hybrid DFT (HSE06) predicts that Cs<sub>3</sub>TaTe<sub>2</sub>Po<sub>2</sub> (space group Fmm2, #42) has a calculated E<sub>g</sub> (direct) of 2.147 eV.
DFT (r2SCAN) gives Ca<sub>2</sub>LaNbO<sub>6</sub> (space group R3, #146) (-2% biaxial strain in the (0001) plane) a strain-induced change in total energy of 9.189 meV/atom and a direction-averaged in-plane stress σ<sub>ip</sub> (positive for tension) of -5.171 GPa.
DFT (r2SCAN) gives Ti<sub>2</sub>NbSi<sub>2</sub> (space group P4/mbm, #127) (-3% uniaxial strain along [110]) an average transverse strain of 0.936 %.
SevenNet-l3i5 (machine-learned potential) gives BaLi<sub>2</sub>SiTe<sub>3</sub>Se (space group Cm, #8) an atomic volume of 30.6 Å3/atom.
SevenNet-l3i5 (machine-learned potential) predicts that GaAuBi2 (space group R3m) has a lowest zone-center optical phonon frequency (negative if imaginary) of 11.63 1/cm.
DFT (r2SCAN) predicts that Mn<sub>3</sub>Sn (space group P4mm, #99) has an atomic volume of 16.3 Å3/atom. Experiment gives Mn3Sn (P63/mmc) a volume of 15.77 Å³/atom (diffraction).
MACE-MPA-0 (machine-learned potential) predicts that CsK<sub>4</sub>ClI<sub>4</sub> (space group Immm, #71) has an atomic volume of 45.6 Å3/atom.
PBEsol on HSE06 bands with spin–orbit coupling gives silver aluminum sulfide (AgAlS<sub>2</sub>) (space group R-3m, #166) an electron mobility averaged over all directions at room temperature of 218.2 cm²/Vs, an in-plane (basal) electron mobility at room temperature of 217.3 cm²/Vs, a c-axis electron mobility at room temperature of 219.9 cm²/Vs, an electron mobility μ<sub>n</sub> (avg. in strained plane, T = 300 K) of 217.3 cm²/Vs, a μ<sub>e</sub>,⊥(300 K) along the strain-plane normal of 219.9 cm²/Vs and a μ<sub>h</sub> (300 K, directional average) of 34.48 cm²/Vs.
HISS gives CrB-type HfPt a DOS within ~0.2 eV of E<sub>F</sub> of 0.398 states/eV per atom and an average electron speed at the Fermi level of 4.933 10⁵ m/s.
HISS gives Cd<sub>2</sub>YBiO<sub>6</sub> (space group R3, #146) an atomic volume of 13.6 Å3/atom.
DFT (PBEsol) predicts that Sc3Ru2Ga (space group P4/mmm) has a lowest zone-center optical phonon frequency (negative if imaginary) of 99.83 1/cm, a ρ<sub>ph</sub>(300 K) in the ab plane of 8.390 uOhm cm, a phonon-limited resistivity along the c axis at room temperature of 16.30 uOhm cm, an electron-phonon coupling parameter of 0.278 and an electron mean free path at room temperature of 12.49 nm.
DFT (PBEsol) predicts that AlSb3Nb4O16 (space group P1) (remark: doubtful: the cell isn't fully relaxed) has a conduction-band effective mass of 1.65 m_0.
DFT (PBEsol) gives CdIn2GeSbAs3 (space group Cm) (-1.5% uniaxial strain along [010]) a strain-induced change in total energy of 1.250 meV/atom and a uniaxial stress σ (positive in tension) of -0.940 GPa.
DD-r2SCANH predicts that BeHg<sub>3</sub>TeS<sub>3</sub> (space group R3m, #160) (-1.6% uniaxial strain along [1-100]) has a calculated E<sub>g</sub> (direct) of 1.316 eV.
DFT (LDA) gives Ba<sub>3</sub>As<sub>2</sub>O<sub>8</sub> (space group R-3m, #166) (remark: doubtful: it includes the strain energy of another functional's geometry) a heat of formation of -2.54 eV/atom. In the lab, Ba3As2O8 (R-3m) shows a formation enthalpy of -3421.7 kJ/mol, or -2.728 eV/atom (298.15 K).
r2SCAN+D3(BJ) gives ReWS3Se (space group P3m1) (remark: without LO-TO splitting) a highest optical phonon frequency at Γ of 435 1/cm.
r2SCAN+D3(BJ) gives Cs<sub>2</sub>Li<sub>4</sub>BiSb (space group Pmm2, #25) a calculated VBM–CBM gap of 1.05 eV.
DFT (r2SCAN) gives CoAuIn<sub>3</sub> (space group P3m1, #156) (at 6 GPa) a DOS within ~0.2 eV of E<sub>F</sub> of 0.298 states/eV per atom, a ħω_p (directional average) of 4.382 eV, a free-carrier plasma energy in the ab plane of 4.823 eV, an unscreened plasma frequency along c of 3.329 eV, a bulk resistivity × MFP, directional mean of 18.76 10⁻¹⁶ Ω m² and a basal-plane ρλ of 15.66 10⁻¹⁶ Ω m².
rVV10 gives W<sub>3</sub>Te<sub>5</sub>Se (space group Cm, #8) an atomic volume of 25.9 Å3/atom.
DFT (PBEsol) gives Ca<sub>2</sub>Cd<sub>3</sub>Se<sub>4</sub>Te (space group Cm, #8) (remark: doubtful: the cell and its end members may not have kept one structure) a mixing energy relative to Ca<sub>5</sub>Se<sub>4</sub>Te and Cd<sub>5</sub>Se<sub>4</sub>Te in the I4/m structure of 14.44 meV/atom.
MACE-MPA-0 (machine-learned potential) predicts that Zr<sub>4</sub>CO<sub>3</sub> (space group P2/m, #10) (remark: doubtful: it relaxed to a cell whose proportions differ from the given one's by over 8%) has a lowest zone-center optical phonon frequency (negative if imaginary) of 82.53 1/cm.
DFT (r2SCAN) predicts that WRu (space group R3, #146) has an atomic volume of 15.0 Å3/atom.
AM05 gives LiInSeS (space group I2<sub>1</sub>2<sub>1</sub>2<sub>1</sub>, #24) an atomic volume of 24.5 Å3/atom.
DFT (r2SCAN) predicts that ZrTiSi (space group I4/mmm, #139) (-1.2% biaxial strain in the (001) plane) has an atomic volume of 17.2 Å3/atom.
DFT (r2SCAN) gives strontium metavanadate (SrV<sub>2</sub>O<sub>6</sub>) (space group C2/m, #12) (+2.4% biaxial strain in the (010) plane) a static dielectric constant ε<sub>0</sub> of 17.6.
DFT (r2SCAN) gives MgV<sub>2</sub>S<sub>6</sub> (space group C2/m, #12) an atomic volume of 23.1 Å3/atom.
rev-vdW-DF2 predicts that CeSnO<sub>4</sub> (space group P4/mmm, #123) (-3% biaxial strain in the (001) plane) has a strain-induced change in total energy of 29.14 meV/atom and a direction-averaged in-plane stress σ<sub>ip</sub> (positive for tension) of -12.73 GPa.
DFT (PBEsol) gives InAl<sub>2</sub>BP<sub>4</sub> (space group R3m, #160) (at 4 GPa) an atomic volume of 18.5 Å3/atom.
AK13 gives MgGaAlSeSTe2 (space group P1) a conduction-band effective mass of 0.71 m_0.
LAK predicts that Y<sub>2</sub>Ru<sub>3</sub>Ni (space group R-3m, #166) (on the lattice of Sc2Ru3Ni) has a DOS within ~0.2 eV of E<sub>F</sub> of 0.501 states/eV per atom.
r2SCAN+D3(BJ) gives Ti<sub>2</sub>PdAl<sub>3</sub> (space group R-3m, #166) a magnetic moment per atom of 0.38 Bohr magnetons per atom.
PET-OMat-S (machine-learned potential) gives MnNi5P (space group P4/mmm) a heat of formation of -0.29 eV/atom.